Computed values

crystal  symmetry  case  method  remark  result  measured
trigonal Hg$_6$S$_2$Se$_3$Te  P3m1, no. 156  ε$_{biax}$ = -1% in the (0001) plane  DFT-LDA  -  cell volume per atom 27.3 Å³ per atom  -
Cd3S2Se  P3m1  -  PET-OMAD-S (machine-learned potential)  -  cell volume per atom 25.8 Å³ per atom  -
AlInN2  R3m  -  HSE06@PBE  -  theoretical minimum vertical band gap 1.908 eV  Al0.5In0.5N (alloy, wurtzite, P63mc): optical gap = 2.56 eV (film, sputtered on sapphire, degenerate n-type 10^20-10^21 cm-3, Burstein-Moss shifted)
cubic SnZrO$_3$  Pm$\bar{3}$m, no. 221  under 5 GPa pressure  DFT (PBE)  -  lowest zone-center optical phonon frequency (negative if imaginary) -180.7 1/cm  -
MnBi$_2$S$_4$  -  2D form, biaxial in-plane strain ε = +1%  HSE06 hybrid DFT  -  magnetic moment 0.71 μB per atom  -
trigonal IrCo$_2$  P$\bar{3}$m1, no. 164  -  r2SCAN meta-GGA  not the ground state; doubtful: it includes the strain energy of another functional's geometry  ΔE$_f$ 0.06 eV per atom  -
gamma-TiAl  -  uniaxially strained by +2% along [100], zero transverse strain  MACE-MPA-0 (machine-learned potential)  -  E$_{strained}$ − E$_{unstrained}$ 4.373 meV/atom; σ$_{uniaxial}$ (tensile > 0) 4.215 GPa  -
rhombohedral GaS  R$\bar{3}$m, no. 166  -  vdW-DF-cx  -  bulk modulus B$_0$ 34 GPa  GaS (P63/mmc): bulk modulus = 37 GPa
monoclinic Hf$_2$WMoN$_4$  C2/m, no. 12  -  DFT (PBE)  -  electronic DOS in a window of about ±0.2 eV centered on the Fermi energy 0.253 states/eV per atom  -
Ga3AlN4  Cm  -1% biaxial strain in the (010) plane  DFT (PBE)  -  a-axis length 11.65 Å; cell parameter along the b axis 3.216 Å; c-axis length 5.477 Å; D$_{calc}$ 5.358 g cm⁻³; average distance from each atom to its closest neighbor 1.926 Å; shortest bond length from Al to its first coordination sphere 1.899 Å  -
Zn2SSe  Cm  -  PET-OMAD-S (machine-learned potential)  -  cell volume per atom 20.8 Å³ per atom  -
cubic Ba$_2$AlTaO$_6$  Fm$\bar{3}$m, no. 225  -  DFT (PBE)  -  v$_t$ (polycrystal) 3.687 km/s; θ$_D$ from elastic constants 517.7 K  -
Mg3CdZn2O6  Cm  +2% biaxial strain in the (001) plane, other dimensions held  PBE0@PBE  -  theoretical energy gap 3.55 eV  -
hexagonal TaNbIn$_2$Se$_4$  P$\bar{6}$m2, no. 187  -  DFT (PBE)  -  theoretical energy gap 0.00 eV  -
w-BN  P6$_3$mc, no. 186  -  PET-OMAD-S+D3(BJ) (machine-learned potential)  without LO-TO splitting  highest optical phonon frequency at Γ 1139 1/cm  BN (hexagonal layered (h-BN), P63/mmc): highest zone-centre phonon = 1365 cm⁻¹ (powder, Raman spectroscopy)
orthorhombic Pb$_3$ZrSn$_2$O$_9$  Pmm2, no. 25  +1% biaxial strain in (001), no Poisson relaxation  DFT (PBEsol)  -  E$_{strained}$ − E$_{unstrained}$ 2.815 meV/atom; mean in-plane stress σ$_∥$ (positive = tensile) 3.152 GPa  -
monoclinic TiBr$_4$  C2/c, no. 15  ε$_{biax}$ = -1.2% in the (001) plane  PET-MAD-S 1.6+D3(BJ) (machine-learned potential)  -  E$_{strained}$ − E$_{unstrained}$ 0.624 meV/atom; mean in-plane stress σ$_∥$ (positive = tensile) -0.299 GPa  -
cubic MgZrRuAl  F$\bar{4}$3m, no. 216  -  SevenNet-l3i5 (machine-learned potential)  -  bulk modulus B$_0$ 118 GPa  -
LaCrAsS  P4/nmm  -  SCAN  -  electronic DOS in a window of about ±0.2 eV centered on the Fermi energy 0.188 states/eV per atom; largest atomic spin magnetic moment 3.423 Bohr magnetons  -
TiTaNbN3  Pmm2  +1% uniaxial strain along [001]  DFT (PBEsol)  -  electronic DOS in a window of about ±0.4 eV centered on the Fermi energy 0.432 states/eV per atom; E$_{strained}$ − E$_{unstrained}$ 1.342 meV/atom; σ$_{uniaxial}$ (tensile > 0) 4.667 GPa  -
rhombohedral CrNbN$_2$  R$\bar{3}$m, no. 166  -  PET-OMat-S (machine-learned potential)  -  cell volume per atom 9.8 Å³ per atom  -
Sb2Sr2ZnFe2O8  I4/mmm  -  PBE+D3(BJ)  -  magnetic moment 0.38 μB per atom  -
cubic HfPt  Pm$\bar{3}$m, no. 221  cell parameters taken from HfRu  PW91  -  theoretical energy gap 0.00 eV  -
WNbSSe3  -  sheet  GFN1-xTB (tight binding)  -  theoretical energy gap 0.00 eV  -
Ga6AsSb5  Cm  -  r2SCAN meta-GGA  doubtful: the gap is so narrow that the bands may be inverted  hole effective mass (harmonic mean over directions) 0.058 m₀  -
rhombohedral ordered Cd$_{0.8}$Hg$_{0.2}$Te  R3m, no. 160  ε$_{biax}$ = +1.6% in the (0001) plane  r2SCANh  -  theoretical minimum vertical band gap 0.913 eV  unstrained Cd0.8Hg0.2Te (alloy, F-43m): band gap = 1.05 eV (300 K, optical transmission)
InGaO$_3$ II  -  -  DFT (PBEsol)  without LO-TO splitting  highest optical phonon frequency at Γ 648 1/cm  -
hexagonal CdSiS$_2$  P$\bar{6}$m2, no. 187  -  rev-vdW-DF2  -  ΔE$_f$ -0.21 eV per atom  -
GeSnS2  P4mm  at 8 GPa  DFT-LDA  -  theoretical energy gap 0.00 eV  -
tetragonal WNbCo$_6$  P4/mmm, no. 123  -  PET-OMat-S (machine-learned potential)  -  Hill shear modulus 122.6 GPa; Young's modulus E in the Hill approximation 311.1 GPa; elastic stiffness c11 333.3 GPa; elastic stiffness c12 168.9 GPa; elastic stiffness c13 168.8 GPa; elastic stiffness c33 333.7 GPa  -
monoclinic Sn$_6$SSe$_5$  C2/m, no. 12  -  PET-OMat-S (machine-learned potential)  -  Hill shear modulus 22.39 GPa; Young's modulus E in the Hill approximation 58.22 GPa  -
trigonal Te  P3$_2$21, no. 154  under 4 GPa pressure  DFT (PBEsol)  -  cell volume per atom 29.1 Å³ per atom  Te (P3121) at ambient pressure: volume = 34.00 Å³/atom (diffraction)